| Crystal | Symmetry | Functional | Result | observed |
|---|---|---|---|---|
| KLi2Sb | Amm2 | DFT-PBEsol | electron band mass 0.20 m0 | - |
| half-Heusler YNiSb | - | GW (G0W0@PBE) | calculated band gap 0.9 eV | - |
| ordered Sc0.25In0.375Ga0.375N | P3m1 | Hartree-Fock | frequency of the lowest Γ-point optical mode (negative values denote imaginary frequencies) 50.56 cm-1 | - |
| O5 S1 Sr1 Ta2 | Cm | MACE-MPA-0 (machine-learned potential) | average volume per atom 16 Å³ per atom | - |
| IrNiCuAl | F-43m | SCAN | average volume per atom 12 Å³ per atom | - |
| PbO2 | Pnnm | SevenNet-l3i5 (machine-learned potential) | average volume per atom 15 Å³ per atom | PbO2 (P42/mnm): volume 13.87 Å³/atom (diffraction) |
| Cs1 O2 P1 S1 | Immm | B1WC | calculated band gap 4.8 eV | - |
| Cd1 In4 P4 Se1 | R3m | r2SCAN+D3(BJ)-ATM | calculated minimum direct band gap 0.921 eV | - |